Calculated properties

According to r2SCAN, alpha-quartz SiO2 in P3221 (-1.2% biaxial strain in the (0001) plane) has a V/N of 12.4 Å3/atom. When unstrained SiO2 (P3221) is measured, the volume is 12.56 Å³/atom (diffraction).
According to MACE-MPA-0 (machine-learned potential), PbAl2TiO6 in I-42m has a V/N of 10.5 Å3/atom.
According to PBE, AgNbO3 in P4/mbm has a V/N of 12.4 Å3/atom. Experiment gives AgNbO3 (Pbcm) a volume of 12.15 Å³/atom (292 K, diffraction).
According to r2SCAN, RuIr5 in C2/m has a V/N of 14.1 Å3/atom.
At the PBEsol+U level, BaSrTi2O6 in P4/mmm (at 3 GPa) shows a V/N of 12.2 Å3/atom.
According to GFN1-xTB (tight binding), trigonal GeC in P3m1, trigonal has a V/N of 12.4 Å3/atom.
According to SevenNet-l3i5 (machine-learned potential), hexagonal Ce2NiSi3 in P-6m2, hexagonal (-1.5% uniaxial strain along [11-20]) has a V/N of 19.2 Å3/atom.
According to optB88-vdW, cubic TaNiSi in F-43m, cubic has a V/N of 15.2 Å3/atom.